Simulation summary

r2SCAN, of the electrons alone, at long wavelengths predicts that WNa3N3 [Cc] has a Δn of 0.210 and a refraction index of 2.053.
r2SCANh, of the electrons alone, at long wavelengths predicts that calcite-type ScBO3 [R-3c] has a Δn of 0.077 and a refraction index of 1.856. Experimentally, ScBO3 (R-3c) has a refractive index of 1.78 (calcite type, along c).
HSE06, on the structure from r2SCAN+U, of the electrons alone, at long wavelengths predicts that VCaO2 [R-3m] has a Δn of 0.054 and a refraction index of 2.108.
HSE06, on the structure from r2SCAN+U, of the electrons alone, at long wavelengths gives In3MoO7 [P21] a Δn of 0.102 and a refraction index of 2.247.
r2SCAN, of the electrons alone, at long wavelengths gives ZrHf3O8 [I-42m] a Δn of 0.115 and a refraction index of 2.194.
r2SCANh, of the electrons alone, at long wavelengths gives Ti3SnO8 [P2] a Δn of 0.150 and a refraction index of 2.338.
r2SCANh, of the electrons alone, at long wavelengths predicts that Hf3TiSn4O12 [Pm] has a Δn of 0.122 and a refraction index of 2.293.
r2SCANh, of the electrons alone, at long wavelengths gives SnCdP2 chalcopyrite a Δn of 0.038 and a refraction index of 3.125. When it is measured, the refractive index is 3.1 (chalcopyrite, at 1600 nm).
r2SCANh, of the electrons alone, at long wavelengths gives Ba3MgTa2O9 [P-3m1] a Δn of 0.022 and a refraction index of 2.023.
r2SCANh, of the electrons alone, at long wavelengths gives Al2Cu2SeS3 [C2] a Δn of 0.027 and a refraction index of 2.405.
r2SCAN, of the electrons alone, at long wavelengths predicts that Rb2CdC2O6 [R-3m] has a Δn of 0.183 and a refraction index of 1.645.
r2SCANh, of the electrons alone, at long wavelengths gives Ga3InN4 [Cm] a Δn of 0.046 and a refraction index of 2.373.
HSEsol, of the electrons alone, at long wavelengths predicts that ZnGeAsP [I212121] has a Δn of 0.045 and a refraction index of 3.277.
r2SCAN, of the electrons alone, at long wavelengths predicts that ScCu3S3 [R-3] has a Δn of 0.267 and a refraction index of 3.240.
r2SCAN, of the electrons alone, at long wavelengths predicts that Mg2Ge3O8 [P4332] has a Δn of 0.000 and a refraction index of 1.797.
r2SCANh, of the electrons alone, at long wavelengths predicts that CaGe4O9 [C2] has a Δn of 0.028 and a refraction index of 1.774.
HSE06, on the structure from r2SCAN, of the electrons alone, at long wavelengths predicts that A-site-ordered spinel Cr4InLiS8 has a Δn of 0.000 and a refraction index of 2.662.
r2SCANh, of the electrons alone, at long wavelengths predicts that NbBa2Li3N4 [C2/c] has a Δn of 0.046 and a refraction index of 2.295.
r2SCANh, of the electrons alone, at long wavelengths gives BaZr5O11 [P21/c] a Δn of 0.045 and a refraction index of 1.971.
HSE06, on the structure from r2SCAN+rVV10, of the electrons alone, at long wavelengths predicts that TaCrO4 [I4_1md] has a Δn of 0.106 and a refraction index of 2.226.
r2SCANh, of the electrons alone, at long wavelengths gives Hg3GeO4 [P1] a Δn of 0.496 and a refraction index of 2.078.
HSEsol, of the electrons alone, at long wavelengths predicts that defect chalcopyrite CdGa2Te4 [I-4] has a Δn of 0.023 and a refraction index of 2.889. In the lab, CdGa2Te4 (I-4) shows a refractive index of 3 (spectroscopic ellipsometry).
r2SCAN+U, of the electrons alone, at long wavelengths gives brannerite-type V2ZnO6 [C2/m] a Δn of 0.266 and a refraction index of 2.307.
PBE0, of the electrons alone, at long wavelengths predicts that BiAlB2O6 [R-3] has a Δn of 0.099 and a refraction index of 1.941.
HSE06, of the electrons alone, at long wavelengths gives Sn2Al2O7 [C2/c] a Δn of 0.036 and a refraction index of 1.754.
r2SCAN, of the electrons alone, at long wavelengths gives BeHg2Te3 [Cmc2_1] a Δn of 0.092 and a refraction index of 3.220.
HSE06, on the structure from r2SCAN+U+rVV10, of the electrons alone, at long wavelengths predicts that Fe7Ti5O18 [P1] has a Δn of 0.254 and a refraction index of 2.407.
PBE0, of the electrons alone, at long wavelengths predicts that orthorhombic AlYO3 has a Δn of 0.025 and a refraction index of 1.921. When it is measured, the size of the birefringence is 0.017 (single crystal, at 589 nm) and the refractive index is 1.95.
r2SCAN, of the electrons alone, at long wavelengths predicts that pyrochlore Ta2Ca2O7 has a Δn of 0.000 and a refraction index of 2.117.
r2SCANh, of the electrons alone, at long wavelengths predicts that Zn3HgS4 [Pmn2_1] has a Δn of 0.036 and a refraction index of 2.384.
r2SCANh, of the electrons alone, at long wavelengths predicts that Ti6Na2O13 [C2/m] has a Δn of 0.241 and a refraction index of 2.120.
PBE0, of the electrons alone, at long wavelengths predicts that monoclinic Y2O3 [C2/m] has a Δn of 0.036 and a refraction index of 1.953. As measured, it has a refractive index of 1.97 (B, at 589 nm).